Calculated properties

lithium barium iron arsenide Li2Ba3Fe4As6 [Immm, orthorhombic] / DFT (r2SCAN) / incompressibility 53 GPa
CsAgZnTiS4 [P2] / HSEsol / theoretical minimum direct energy gap 2.92 eV / theoretical band gap with SOC 2.92 eV / density 3.39 g/cm^3 / E_compound − E_competing phases 42 meV/atom
Cs2GeH3 [P3m1, trigonal] / r2SCAN, from the optical spectrum / intraband plasma frequency 1.63 eV
rhodium vanadium oxide RhVO4 [Cmcm, orthorhombic] / r2SCAN+U / incompressibility 107 GPa
hexagonal WN(10-11) surface [P-6m2, hexagonal] / DFT (r2SCAN) / surface energy per unit area 1.57 J m-2
Sc12C5S7 [P-31m, trigonal] / DFT-PBEsol / phonon-limited electrical resistivity at 300 K in the lowest-resistivity direction 20.41 μΩ·cm / maximum-to-minimum directional resistivity ratio 5.28 / Ziman resistivity ρ_e-ph at T = 77 K 1.83 μΩ·cm / phonon-limited TCR at 300 K 0.452 % per K / Drude transport lifetime τ_tr at T = 300 K 23.1 fs / plasma frequency (PBEsol) 2.75 eV
Hf3As2Se9 [P31m, trigonal] / r2SCAN+D4 / average volume per atom 27.5 A^3/atom
Ca3Ga2Si3O12 [Ia-3d] / DFT (r2SCAN) / incompressibility 164 GPa
Ag2FeSnS4 [I-4], (211) surface / DFT (r2SCAN) (remark: may be polar) / surface energy per unit area 0.44 J m-2
magnesium cadmium zinc selenide MgCdZn2Se4 [I-42m, tetragonal] / r2SCAN+rVV10 / κ_lat along the a axis at 300 K from the phonon Boltzmann equation in r2SCAN 7.31 W m-1 K-1 / κ_L along b at 300 K (r2SCAN, phonon BTE) 7.31 W m-1 K-1 / lattice thermal conductivity κ_L in the c direction at 300 K from the phonon BTE with the r2SCAN functional 6.58 W m-1 K-1 / phonon mean free path at 50% cumulative lattice thermal conductivity at 300 K (BTE, r2SCAN) 120.5 nm / κ_L (avg., isotopically pure, 300 K, r2SCAN-BTE) 7.30 W m-1 K-1 / Γ_4ph/Γ_total of heat-carrying phonons at 300 K (r2SCAN, BTE) 16.4 %
Ni3B7O13I [R3c, rhombohedral] / r2SCAN+U / density 4.41 g/cm^3 / E_compound − E_competing phases -38 meV/atom
tantalum nickel carbide Ta4NiC4 [I4/m, tetragonal] / DFT-PBEsol / density 13.05 g/cm^3 / E_compound − E_competing phases 162 meV/atom / N(E_F) 0.31 per eV per atom
ZnCdGe2AsP3 [P1, triclinic], wavelength: 670, thickness: 2000, diameter: 20, bias: 3, gap: HSE06, bands: semilocal / a photodiode's simulation (drift-diffusion, with HSE06's gap and AMSET on r2SCAN's bands) / photodiode 3 dB bandwidth 24.75 GHz / quantum efficiency under 670 nm illumination 99 % / bandwidth-efficiency product (BEP) 24.57 GHz / saturation photocurrent per unit area 3223.3 A/cm²
barium gold oxide Ba2AuO3 [C2/m, monoclinic] / DFT (r2SCAN) / theoretical Kane energy E_P of the lowest direct interband transition 3.23 eV
calcium ytterbium silicide CaYbSi [F-43m, cubic] / hybrid DFT (HSE06) / theoretical energy gap 0.63 eV
lithium palladium hydride Li4PdH5 [I4/m, tetragonal] / DFT (r2SCAN) / total magnetic moment per atom 0.00 μ_B/atom
scandium bromide ScBr3 [R-3c, rhombohedral] / DFT (r2SCAN) / incompressibility 24 GPa
ScCu2KB2S6 [P-3, trigonal], gap: HSE06, wavelength: 589, thickness: 500 / r2SCAN with independent particles and HSE06's gap, where absorption reaches 1 per μm / photon energy at which the absorption coefficient reaches 1 μm⁻¹ 2.90 eV
indium tin antimonide InSn5Sb6 [P3m1, trigonal] / r2SCAN+rVV10 / photon-energy span of the hyperbolic band 0.00 eV / C*_ab 1 / perceptual lightness L* 93 / colour coordinate a* -1 / color coordinate b* 0.0 / minimum plasma frequency over polarization directions 3.21 eV
barium niobium oxide BaNb3O6 [P6322, hexagonal] / DFT (r2SCAN) / average volume per atom 15.2 A^3/atom; vs expt.: BaNb3O6 (R3m): volume = 13.19 Å³/atom (diffraction)
bismuth osmium rhenium oxide Bi3Os2ReO11 [Pnnn, orthorhombic], (1 0 0) facet / DFT (r2SCAN) / work function φ 4.35 eV
YZr2B6 [P6/mmm], (10-12) surface / DFT (r2SCAN) / surface energy per unit area 2.87 J m-2
GaLiGeO4 [P4122, tetragonal] / hybrid DFT (HSE06) / theoretical minimum direct energy gap 4.80 eV / theoretical band gap with SOC 4.80 eV / density 5.32 g/cm^3 / E_compound − E_competing phases 44 meV/atom
Nb2Bi3LaPbO11Te(0 0 1) surface [C2/m, monoclinic] / DFT (r2SCAN) / surface energy per unit area 0.56 J m-2